C34H20 (C2): theory against experiment

Volume. Calculations give 10.81 Å³/atom with r2SCAN+rVV10. In the lab it is 11.76 Å³/atom (298 K, diffraction).